Computed values

When La₂GeI₂ (P3̄m1) is calculated with r²SCAN+rVV10, the density is 5.33 g/cm³ and the cohesive energy is 4.57 eV/atom.

When AcTeSe (P4/nmm) is calculated with r²SCAN, the width of the clear window above the lowest plasmon is 0.56 eV, the width of the hyperbolic range of photon energy is 1.85 eV, the chroma C* is 42, the lightness L* is 61, the redness a* is 33 and the yellowness b* is 26.

We ran r²SCAN on LiZr₂Te₃ (R3m) (remark: the magnetic order is undecided) and found that its magnetic moment is 0.03 μB per atom.

When AgHg₂Au₃S₄ (P1̄) is calculated with r²SCAN+rVV10, the formation energy is -0.15 eV per atom.

We ran r²SCAN+rVV10 on KNa₂BAs₂ (I4/mmm) (remark: without LO-TO splitting) and found that its highest zone-center phonon is 1037 cm⁻¹.

We ran r²SCAN on Mg₂PtZn (Fm3̄m) and found that its volume is 16.1 Å³ per atom.

As measured, MgNi2Sb (Fm-3m) has a volume of 13.84 Å³/atom (diffraction). When Heusler MgNi₂Sb is calculated with r²SCAN, the volume is 14.3 Å³ per atom.

We ran r²SCAN on Na₅VS₄Cl₂ (Amm2) and found that its electronic permittivity is 3.47.

When NaBiSe₂ (C2/c) is calculated with r²SCAN, the formation energy is -0.83 eV per atom.

We ran r²SCAN on Be2VO3F3 (C2) (remark: without LO-TO splitting) and found that its highest zone-center phonon is 1052 cm⁻¹.

We ran HSE06 on TlBF4 (I41/amd) and found that its electronic permittivity is 2.17, its lowest optical vibration at Γ is 19 cm⁻¹ and its highest vibration at Γ, with the longitudinal shift is 1153 cm⁻¹.

When CaMgAsH (P3m1) is calculated with r²SCAN, the electronic permittivity is 6.97, the lowest optical vibration at Γ is 134 cm⁻¹, the highest vibration at Γ, with the longitudinal shift is 1244 cm⁻¹ and the mean frequency of the polar vibrations is 159 cm⁻¹.

We ran r²SCAN on cubic antiperovskite Na₃HSe and found that its density-of-states mass of the electrons is 0.74 mₑ, its electron mass in the lightest direction is 0.35 mₑ, its electron mass in the heaviest direction is 0.35 mₑ, its electrons' distance to the next band at their edge is 2.84 eV, its density-of-states mass of the holes is 5.10 mₑ and its hole mass in the lightest direction is 1.19 mₑ.

When Li3InP2 (I-42d) is calculated with at 0 K, r²SCAN, the largest clamped Pockels coefficient r is 5.03 pm/V, the largest clamped n³r is 103.4 pm/V and the clamped n³r over the permittivity along the field in the best direction is 7.85 pm/V.

We ran PBE on NaLiYbIn₄ (P6̄m2) and found that its volume is 25.3 Å³ per atom.

When LiF (Fm-3m) is measured, the formation enthalpy is -616 kJ/mol (298 K). We ran r²SCAN+rVV10 on zinc-blende LiF (F-43m) and found that its formation energy is -3.15 eV per atom.